First-principles data

When ZrMn6Al3As3 (P-6m2) is calculated with PET-OMat-S (machine-learned potential), the Voigt–Reuss–Hill shear modulus is 94.56 GPa, the VRH-averaged elastic modulus E is 230.6 GPa, the C11 is 284.9 GPa, the C12 is 94.69 GPa, the C13 is 49.07 GPa and the C33 is 279.7 GPa. When MoCo2NiSi8 (R3m, rhombohedral) is calculated with SevenNet-l3i5 (machine-learned potential), the Voigt–Reuss–Hill shear modulus is 30.51 GPa, the VRH-averaged elastic modulus E is 86.25 GPa, the C11 is 195.5 GPa, the C12 is 153.9 GPa, the C13 is 140.2 GPa and the C33 is 239.2 GPa. We ran PET-OMat-S (machine-learned potential) on RuCo2NiSi8 (C2/m) and found that its Voigt–Reuss–Hill shear modulus is 47.60 GPa, its VRH-averaged elastic modulus E is 129.5 GPa, its Poisson's ratio νH in the Hill approximation is 0.361, its vL (polycrystal) is 6.538 km/s, its transverse sound velocity vt of the polycrystalline aggregate is 3.051 km/s and its Debye temperature from elastic constants is 428.6 K. When IrPdSi2 (Pmn2_1, orthorhombic) is calculated with MACE-MPA-0 (machine-learned potential), the Voigt–Reuss–Hill shear modulus is 76.80 GPa, the VRH-averaged elastic modulus E is 201.3 GPa, the Poisson's ratio νH in the Hill approximation is 0.310, the vL (polycrystal) is 5.273 km/s, the transverse sound velocity vt of the polycrystalline aggregate is 2.765 km/s and the Debye temperature from elastic constants is 376.2 K. When lanthanum chromite (P6_3/mmc, hexagonal) is calculated with SevenNet-0 (machine-learned potential), the Voigt–Reuss–Hill shear modulus is 43.29 GPa, the VRH-averaged elastic modulus E is 117.4 GPa and the energy relative to the Pm-3m phase is 137.8 meV/atom. In the lab, ZnS (P63mc) shows a shear modulus of 33.3 GPa (single crystal), a Young's modulus of 87.3 GPa (single crystal), a C11 of 122 GPa (single crystal, ultrasonic), a C12 of 59 GPa (single crystal, ultrasonic) and a C13 of 45 GPa (single crystal, ultrasonic). When 2H-zinc sulfide is calculated with GGA-PBEsol, the Voigt–Reuss–Hill shear modulus is 33.78 GPa, the VRH-averaged elastic modulus E is 88.65 GPa, the C11 is 126.4 GPa, the C12 is 59.89 GPa and the C13 is 46.74 GPa. Experimentally, Pd (Fm-3m) has a shear modulus of 43 GPa (polycrystal, coarse-grained, fully dense), a Young's modulus of 112 GPa (fcc, 298 K), a C11 of 224 GPa (fcc), a C12 of 176.1 GPa (fcc, 0 K) and a C44 of 71.73 GPa (single crystal, 300 K). When Pd (Fm-3m) is calculated with PET-OMAD-S (machine-learned potential), the Voigt–Reuss–Hill shear modulus is 32.33 GPa, the VRH-averaged elastic modulus E is 92.18 GPa, the C11 is 219.8 GPa, the C12 is 198.9 GPa and the C44 is 65.59 GPa. We ran PET-OMat-S (machine-learned potential) on HfWCN (R3m) and found that its Voigt–Reuss–Hill shear modulus is 152.9 GPa, its VRH-averaged elastic modulus E is 390.7 GPa, its C11 is 491.1 GPa, its C12 is 201.7 GPa, its C13 is 197.4 GPa and its C33 is 466.2 GPa. We ran PBE+D3 on GeSSe (P3m1) and found that its Voigt–Reuss–Hill shear modulus is 21.56 GPa, its VRH-averaged elastic modulus E is 53.88 GPa, its C11 is 131.0 GPa, its C12 is 36.24 GPa, its C13 is 12.84 GPa and its C33 is 28.48 GPa. We ran MACE-MPA-0 (machine-learned potential) on PbSi2Ge3 (C222_1, orthorhombic) and found that its Voigt–Reuss–Hill shear modulus is 23.70 GPa, its VRH-averaged elastic modulus E is 61.95 GPa, its highest zone-center phonon frequency of the computed cell is 292.2 cm⁻¹ and its ΔE relative to the I-4m2 configuration is 8.853 meV/atom. When MgNb2O6 (Cmmm) is calculated with MACE-MPA-0 (machine-learned potential), the Voigt–Reuss–Hill shear modulus is 74.78 GPa, the VRH-averaged elastic modulus E is 193.1 GPa, the ΔE relative to the P42/mnm configuration is 31.03 meV/atom, the Poisson's ratio νH in the Hill approximation is 0.291, the vL (polycrystal) is 7.353 km/s and the transverse sound velocity vt of the polycrystalline aggregate is 3.991 km/s. When Ti2CoNiGe2 (Pmn2_1, orthorhombic) is calculated with PET-OMat-S (machine-learned potential), the Voigt–Reuss–Hill shear modulus is 73.26 GPa, the VRH-averaged elastic modulus E is 189.9 GPa, the Poisson's ratio νH in the Hill approximation is 0.296, the vL (polycrystal) is 5.961 km/s, the transverse sound velocity vt of the polycrystalline aggregate is 3.207 km/s and the Debye temperature from elastic constants is 443.0 K. We ran Tersoff (force field) on zinc blende SiGe and found that its Voigt–Reuss–Hill shear modulus is 56.96 GPa, its VRH-averaged elastic modulus E is 140.1 GPa, its energy relative to the R3 phase is -301.4 meV/atom, its Poisson's ratio νH in the Hill approximation is 0.230, its empirically predicted hardness HV is 8.601 GPa and its vL (polycrystal) is 6.424 km/s. When Ta3Mo2 (Fmmm) is calculated with SevenNet-l3i5 (machine-learned potential), the Voigt–Reuss–Hill shear modulus is 31.29 GPa, the VRH-averaged elastic modulus E is 89.48 GPa, the Poisson's ratio νH in the Hill approximation is 0.430, the vL (polycrystal) is 4.247 km/s, the transverse sound velocity vt of the polycrystalline aggregate is 1.488 km/s and the Debye temperature from elastic constants is 194.8 K. When MgSnTe2 (P4/mmm, tetragonal) is calculated with r²SCAN+rVV10, the Voigt–Reuss–Hill shear modulus is 30.20 GPa, the VRH-averaged elastic modulus E is 75.23 GPa, the C11 is 89.75 GPa, the C12 is 46.38 GPa, the C13 is 12.38 GPa and the C33 is 121.8 GPa. We ran GGA-PBEsol on SnSi3 (P-4m2) and found that its Voigt–Reuss–Hill shear modulus is 46.34 GPa, its VRH-averaged elastic modulus E is 114.0 GPa, its C11 is 139.4 GPa, its C12 is 24.92 GPa, its C13 is 47.04 GPa and its C33 is 117.5 GPa. In the lab, unstrained HgSe (F-43m) shows a shear modulus of 14.8 GPa (isotropic average of measured elastic constants). We ran PBE+D3(BJ) on wurtzite mercury selenide (lattice fixed to that of CdSe) (remark: doubtful) and found that its Voigt–Reuss–Hill shear modulus is 9.07 GPa, its VRH-averaged elastic modulus E is 25.83 GPa, its C11 is 68.51 GPa, its C12 is 55.64 GPa, its C13 is 44.34 GPa and its C33 is 84.32 GPa. We ran GGA-PBE on strontium plumbate (Pm-3m, cubic) (lattice fixed to that of SrTiO3) and found that its Voigt–Reuss–Hill shear modulus is 101.7 GPa, its VRH-averaged elastic modulus E is 276.2 GPa, its C11 is 600.9 GPa, its C12 is 187.5 GPa, its C44 is 60.48 GPa and its Poisson's ratio νH in the Hill approximation is 0.358. When lithium nitrate (R-3c, rhombohedral) is calculated with SevenNet-0 (machine-learned potential), the Voigt–Reuss–Hill shear modulus is 21.89 GPa, the VRH-averaged elastic modulus E is 55.42 GPa, the Poisson's ratio νH in the Hill approximation is 0.266, the vL (polycrystal) is 5.495 km/s, the transverse sound velocity vt of the polycrystalline aggregate is 3.102 km/s and the Debye temperature from elastic constants is 475.7 K. When In6P4SbAs (Cm, monoclinic) is calculated with GFN1-xTB (tight binding), the Voigt–Reuss–Hill shear modulus is 18.91 GPa and the VRH-averaged elastic modulus E is 51.46 GPa. When NiPtTe2 (P-3m1, trigonal) is calculated with PET-OMat-S (machine-learned potential), the Voigt–Reuss–Hill shear modulus is 25.57 GPa, the VRH-averaged elastic modulus E is 70.84 GPa, the C11 is 141.9 GPa, the C12 is 89.09 GPa, the C13 is 75.01 GPa and the C33 is 164.8 GPa. In the lab, WTe2 (Pmn21) shows a Young's modulus of 149.1 GPa (monolayer). When WTe2 (R3m) is calculated with optB88-vdW, the Voigt–Reuss–Hill shear modulus is 23.49 GPa, the VRH-averaged elastic modulus E is 58.11 GPa, the C11 is 123.7 GPa, the C12 is 30.37 GPa and the C13 is 12.37 GPa. When In3P2As (P3m1) is calculated with GGA-PBEsol, the Voigt–Reuss–Hill shear modulus is 30.37 GPa, the VRH-averaged elastic modulus E is 78.47 GPa, the C11 is 110.0 GPa, the C12 is 42.64 GPa, the C13 is 35.62 GPa and the C33 is 117.4 GPa. When InGa2SbAs2 (P3m1) is calculated with PET-OMAD-S (machine-learned potential), the Voigt–Reuss–Hill shear modulus is 27.99 GPa, the VRH-averaged elastic modulus E is 71.60 GPa, the C11 is 95.88 GPa, the C12 is 34.87 GPa, the C13 is 29.57 GPa and the C33 is 106.2 GPa.